First-principles data

Within WC, Nb₅Mn₅Si₆ (space group P31m) is found to have a N(E) within ~0.4 eV of EF of 0.813 states/eV per atom, a spin polarization ratio near the Fermi energy of -7.25 % and a largest local magnetic moment (spin contribution) of 2.593 μ_B.
PbNi₃Ti₄O₁₂ (space group Im3̄) was studied in PBE+U, where its lattice parameter a equals 7.537 Å.
Within DFT-PBE, wurtzite CuI (+2% [0001] uniaxial strain) (remark: doubtful) is found to have an ε∞ (isotropic average) of 6.183 and a zero-frequency electronic refractive index (directional average) of 2.486. In the lab, unstrained CuI (cubic, F-43m) shows a refractive index of 2.346 (at 589 nm). In the lab, unstrained CuI (zincblende, F-43m) shows an electronic permittivity of 5.5.
TiW (space group Cmmm) (+2.4% [001] uniaxial strain) was studied in PET-MAD-S 1.6 (machine-learned potential), where its V/N equals 16.2 Å3/atom.
Pt₄SiGe₃ (space group R3) was studied in DFT (r2SCAN), where its density of states at the Fermi level equals 0.210 states/eV per atom.
WPI (space group P-6m2) (at 1 GPa) was studied in PBE+D3(BJ), where its V/N equals 19.3 Å3/atom.
ScAlO₃ (space group I4/mcm) was studied in DFT (r2SCAN) (remark: doubtful), where its hole effective mass mh* harmonically averaged over directions equals 1.119 m0.
Ga4N3P (space group P-43m) (on the lattice of Al4N3P) was studied in DFT (r2SCAN), where its average nearest-neighbor distance equals 1.994 Å and its mean Ga-site bond distance (CN = 4) equals 2.020 Å.
Within DFT-PBEsol, Sn5Ge11 (space group Pmm2) (-1.5% biaxial strain in the (010) plane) is found to have a V/N of 25.9 Å3/atom.
Al₃O₄ (space group Imma) was studied in DFT-PBEsol, where its calculated Eg equals 0.00 eV.
GaAl3N4 (space group P-43m) was studied in PET-OMAD-S (machine-learned potential), where its ΔHf equals -1.26 eV per atom.
Within CHGNet 0.3.0 (machine-learned potential), Ge5Sn (space group I-4m2) (+1.5% uniaxial strain along [001], other dimensions held) (remark: doubtful: it relaxed to a cell whose proportions differ from the given one's by over 8%) is found to have an energy relative to the unstrained structure of 1.124 meV/atom and an applied uniaxial stress (σ > 0 for tension) of 0.948 GPa.
Au₃Cu₃Bi₂ (space group Amm2) was studied in DFT (r2SCAN), where its ΔHf equals 0.12 eV per atom.
LaKO₂ (space group P6₃/mmc) was studied in DFT (r2SCAN), where its V/N equals 22.2 Å3/atom. When LaKO2 (R-3m) is measured, the volume is 18.49 Å³/atom (diffraction).
antifluorite Mg₂Sn was studied in LAK, where its wavenumber of the lowest-lying optical phonon at the Brillouin zone centre (negative if imaginary) equals 189.3 cm-1.
hexagonal close-packed Nb was studied in PET-OMat-S (machine-learned potential), where its V/N equals 18.9 Å3/atom. Experiment gives Nb (Im-3m) a volume of 17.98 Å³/atom (diffraction).